Calculated properties

AM05 predicts that yellow-phase cesium tin triiodide (space group Pnma) has a formation energy of -0.93 eV per atom.

revTPSS gives KNbO3 (space group Pm-3m) a bulk modulus of 184 GPa. As measured, KNbO3 (perovskite, Amm2) has a bulk modulus of 138 GPa.

MS2 predicts that defect chalcopyrite mercury gallium sulfide has a formation energy of -0.58 eV per atom.

RPBE predicts that wolframite-type magnesium molybdate has a volume of 11.6 Å³ per atom. In the lab, MgMoO4 (C2/m) shows a volume of 13.23 Å³/atom (293 K, diffraction).